(001)-oriented Ti3CN2 surface (I4/mmm), 19.1 Å film
functional: r2SCAN+rVV10
calculated band gap: 0.0 eV

Al8SbAs5Bi2 (I-42m)
functional: HSE06@PBE
calculated band gap: 1.0 eV

(110)-oriented FeCoNi2 surface (Pmmm), 6.0 Å film
functional: LDA
calculated band gap: 0.0 eV

Sc2InAlN4 (Pmm2)
functional: HSE03
calculated band gap: 2.1 eV

ZrO2 (P42/nmc)
functional: RPBE
calculated band gap: 3.9 eV
observed: band gap = 5.8 eV (tetragonal)

perovskite KBiO3
functional: revPBE
calculated band gap: 0.0 eV
observed: KBiO3 (phase not stated): band gap = 2.04 eV

WSe2, atomically thin sheet
functional: LDA
calculated band gap: 1.7 eV

Bi2O2Se (I4/mmm)
functional: revPBE
calculated band gap: 0.6 eV

La2Ni2In (P4/mbm), (101) surface, 5.2 Å film
functional: r2SCAN
calculated band gap: 0.0 eV
observed: bulk La2Ni2In (P4/mbm): band gap = 0 eV (a metal, no gap)

Li9Bi2Sb (Immm)
functional: r2SCAN+D3(BJ)
calculated band gap: 0.9 eV

SnBiSbTe4 (R3m), sheet, 2 layers
functional: r2SCAN
calculated band gap: 0.6 eV

W2MoSi4Ge2 (C2)
functional: HSEsol
calculated band gap: 0.3 eV

Cd2Hg6SSeTe6 (Pm)
functional: r2SCAN
calculated band gap: 0.0 eV

LiBO2 (P21/c)
functional: HSE06@PBE
calculated band gap: 7.5 eV
observed: optical gap = 7.56 eV (vacuum-UV transmission cutoff)

(010)-oriented BaAl2Si2 surface (Pnma), 8.5 Å film
functional: PBE
calculated band gap: 0.4 eV

NbSn2Se6 (C2/m), sheet, 2 layers
functional: PBE
calculated band gap: 0.0 eV

LaY2NbO7 (Cmcm)
functional: r2SCAN
calculated band gap: 3.4 eV

LuAlO3 (R3c)
functional: PBEsol
calculated band gap: 5.3 eV

SnSSe (Cm)
functional: PBE+D3
calculated band gap: 0.8 eV
observed: SnSSe (alloy, P-3m1): band gap = 1.59 eV (nanostructure, diffuse reflectance)

(11-20)-oriented anti-CdCl2-type Cs2O surface, 10.3 Å film
functional: optB88-vdW
calculated band gap: 0.7 eV
observed: bulk Cs2O (R-3m): band gap = 2.0 eV

Rb2Sn2O3 (R-3m)
functional: revPBE
calculated band gap: 1.3 eV

Hf3VO8 (C222)
functional: r2SCAN
calculated band gap: 0.0 eV

Hf3TiO8 (I-42m)
functional: PBE+U
calculated band gap: 3.8 eV

(010)-oriented Si4C3Ge surface (Cm), 8.0 Å film
functional: revPBE
calculated band gap: 0.6 eV